compound & space group & case & experiment & functional & remark & result \\
\hline
GdN & Fm-3m & - & volume 15.62 Å³/atom (diffraction) & PBE & - & average volume per atom 15.5 Å3/atom \\
K$_{2}$O$_{3}$Si & P2$_{1}$/c, monoclinic & - & - & r2SCAN & - & unit-cell parameter a 6.260 Å; b-axis lattice constant 12.767 Å; lattice constant c 15.739 Å; interaxial angle β 107.36 deg \\
PrPt & Pnma & - & - & PET-OMat (a learned potential that was trained on PBE), at its own relaxed structure and not DFT's & - & average volume per atom 24.8 Å3/atom \\
fluorite-type H$_{2}$La & - & - & a = 5.663 Å (fluorite) & revTPSS & - & unit-cell parameter a 5.642 Å \\
corundum-type Co$_{4}$Nb$_{2}$O$_{9}$ & - & - & volume 10.96 Å³/atom (diffraction) & PBEsol & - & average volume per atom 10.2 Å3/atom \\
CeK$_{2}$O$_{8}$P$_{2}$ & I4$_{1}$/amd, tetragonal & - & a = 7.032, c = 16.68 Å (diffraction) & r2SCAN0 & - & unit-cell parameter a 6.802 Å; lattice constant c 17.605 Å \\
KI & Fm-3m & - & electronic permittivity 2.69 (NaCl type) & HSE06 & - & ε$_{∞}$ 2.67 \\
BO$_{2}$Rb & R$\bar{3}$c, rhombohedral & - & a = 13.21, c = 7.78 Å & BLYP & - & unit-cell parameter a 13.384 Å; lattice constant c 8.252 Å \\
vacancy-ordered double perovskite Br$_{6}$Rb$_{2}$Sn & - & - & a = 10.678 Å (powder X-ray diffraction) & optB86b-vdW & - & unit-cell parameter a 10.629 Å \\
eitelite C$_{2}$MgNa$_{2}$O$_{6}$ & - & - & - & SCAN & - & formation energy per atom -2.08 eV per atom \\
nickel niobium oxide (NiNb$_{2}$O$_{6}$) & Pbcn, orthorhombic & - & a = 14.023, b = 5.677, c = 5.018 Å (columbite, orthorhombic, 300 K, Pbcn setting, powder XRD, on the paper's own axes) & LAK & - & unit-cell parameter a 14.160 Å; b-axis lattice constant 5.762 Å; lattice constant c 5.058 Å \\
MgNi3C & Pm-3m & - & - & r2SCAN+D3 & - & magnetization M 0.11 μB per atom \\
hcp Ho & - & - & ordered moment 9.5 μB (hexagonal, for Ho, neutron diffraction) & AM05 & 4f moments left out & local spin moment on Ho 0.00 μ_B \\
2H-S$_{2}$Sn & P$\bar{3}$m1, trigonal & - & electronic permittivity 7.6 (in the basal plane) & B3LYP & it relaxed far from the starting structure & ε$_{∞}$ 4.20 \\
sodium molybdenum oxide (Na$_{2}$MoO$_{4}$) & Fd$\bar{3}$m, cubic & - & refractive index 1.714 & PBEsol & of the electrons alone, at long wavelengths & refractive index 1.71; Δn 0.000 \\
Ti-Ga compound Ti$_{2}$Ga & P6$_{3}$/mmc, hexagonal & - & - & rVV10 & - & magnetization M 0.00 μB per atom \\
chalcopyrite CdSnAs2 & I-42d & - & formation enthalpy -60.7 kJ/mol & r2SCAN, corrected for spin-orbit coupling & - & formation energy per atom -0.20 eV per atom \\
Nb2AlC MAX phase & P63/mmc & - & a = 3.106 Å (powder, X-ray diffraction) & PBEsol & - & unit-cell parameter a 3.092 Å; lattice constant c 13.846 Å \\
spinel CdIn2O4 & Fd-3m & on the r2SCAN structure & - & LC-ωPBE & - & calculated E$_{g}$^dir 7.91 eV \\
copper oxide (Cu$_{4}$O$_{3}$) & I4$_{1}$/amd, tetragonal & - & - & BLYP & in its own antiferromagnetic order & magnetization M 0.00 μB per atom \\
rock salt BrK & - & - & longitudinal speed of sound 3.08 km/s (298 K), transverse speed of sound 1.7 km/s (at 298 K), Debye temperature 180 K (calorimetric, fit at T near theta/2) & optB86b-vdW & - & v$_{L}$ 3.16 km/s; transverse sound velocity 1.76 km/s; Θ$_{D}$ 169 K \\
rock salt PbTe & - & structure relaxed with r2SCAN+rVV10 & bulk modulus 41.3 GPa (cubic, from elastic constants) & AFQMC, under hydrostatic pressure & in a supercell of 8 atoms, carried to the infinite crystal by the RPA & incompressibility 46 GPa \\
FeO$_{4}$S & Pnma, orthorhombic & - & - & optB88-vdW & - & calculated E$_{g}$^dir 0.30 eV \\
hexagonal CrH & - & - & - & HSEsol & - & local spin moment on Cr 3.00 μ_B \\